Rb2BaCd2O4 (No. 12) by MACE-MPA-0+D3(BJ) (machine-learned potential) -> compression modulus 42 GPa
Cd4Hg2Se4TeS (Cm) by PBEsol -> cell volume per atom 29 Å³ per atom
Zn2Mg2SeTe3 (R3m), +2% uniaxial strain along [11-20], other dimensions held by r²SCAN -> strain-induced change in total energy 2.744 meV per atom, uniaxial normal stress (compression negative) 1.473 GPa
rhombohedral LaFeO3 (No. 167) by r²SCAN -> lattice parameter a 5.611 angstrom, unit cell dimension c 13.44 angstrom, density ρ 6.599 g/cm^3, mean nearest-neighbour distance 2.088 angstrom [lab value: LaFeO3 (orthorhombic perovskite, Pbnm setting, Pnma): density 6.656 g/cm³ (X-ray density)]
Na2SnZrSe4 (No. 10) by r²SCAN0 -> calculated Eg^dir 1.167 eV
CsScTe2 (No. 166) by PBEsol on HSE06 bands + SOC -> electron mobility averaged over all directions at room temperature 37.41 cm²/(V s), μe,ab (300 K) 41.23 cm²/(V s), 300 K electron mobility along the crystallographic c-axis 29.77 cm²/(V s), hole mobility μh at room temperature (averaged over directions) 74.19 cm²/(V s), hole mobility perpendicular to the c axis at room temperature 103.1 cm²/(V s), out-of-plane (c-axis) hole mobility at room temperature 16.34 cm²/(V s)
ScCuSi (No. 194), -0.8% biaxial strain in the (0001) plane by r²SCAN-L -> cell volume per atom 16 Å³ per atom
CuIn2SnBi (P3m1) by PET-OMat-S (machine-learned potential) -> lowest Γ-point phonon frequency excluding acoustic modes (imaginary reported as negative) 51.42 cm⁻¹
Sr2Bi2O2S3 (C2/m) by r²SCAN -> effective mass of electrons 0.42 mₑ
CsRbMgCdP2 (No. 25) by HSE06 (remark: doubtful: it includes the strain energy of another functional's geometry) -> CsRbMg2P2–CsRbCd2P2 mixing energy (P4mm endmembers as reference) -6.374 meV per atom
HfNi3 (Pm-3m), on the lattice of HfIr3 by LDA -> total magnetic moment per atom 0.0 Bohr magnetons per atom
PNO (No. 9), +2% biaxial strain in the (001) plane by PBEsol -> strain-induced change in total energy 2.097 meV per atom, average in-plane normal stress (+ tensile, − compressive) 1.453 GPa
MgSiO3 post-perovskite by MACE-MPA-0 (machine-learned potential) -> cell volume per atom 8 Å³ per atom [lab value: MgSiO3 (Pbca): volume 10.41 Å³/atom (diffraction)]
Li2Al2SSe3 (C2) by r²SCAN -> cell volume per atom 22 Å³ per atom
wurtzite BP, +0.75% biaxial strain in the (11-20) plane by r²SCAN -> strain-induced change in total energy 1.881 meV per atom, average in-plane normal stress (+ tensile, − compressive) 3.394 GPa
Cs2InP (Amm2) by optB88-vdW -> cell volume per atom 41 Å³ per atom
Y3IrNi2 (No. 123) by PBEsol -> compression modulus 106 GPa
ScPS2 (No. 15) by r²SCAN -> cell volume per atom 20 Å³ per atom
NaCuS (No. 194) by r²SCAN -> ΔHf -0.8 eV/atom
cubic double perovskite Sr2AlTaO6, +3% biaxial strain in the (110) plane, other dimensions held by r²SCAN -> strain-induced change in total energy 28.02 meV per atom, average in-plane normal stress (+ tensile, − compressive) 11.79 GPa
ScSbSe (I4/mmm) by r²SCAN -> ΔHf -1.2 eV/atom
InPS3Se (No. 1), +3% uniaxial strain along [001] by evGW@r²SCAN -> calculated Eg^dir 4.056 eV
B3AlP3As (No. 38), at 3 GPa by r²SCAN -> lattice parameter a 3.364 angstrom, lattice constant b 6.878 angstrom, unit cell dimension c 9.741 angstrom, density ρ 3.349 g/cm^3, mean nearest-neighbour distance 2.055 angstrom, minimum first-shell coordination distance d_min of As 2.028 angstrom
ZrSSe (No. 11) by HSE06+D3 -> lowest Γ-point phonon frequency excluding acoustic modes (imaginary reported as negative) 66.21 cm⁻¹